DFT results

With DFT-r2SCAN, we obtain for Al₂SiO₅ (space group Cmc2₁) a volume of 13.0 Å³ per atom. As measured, Al2SiO5 (P-1) has a volume of 9.17 Å³/atom (diffraction).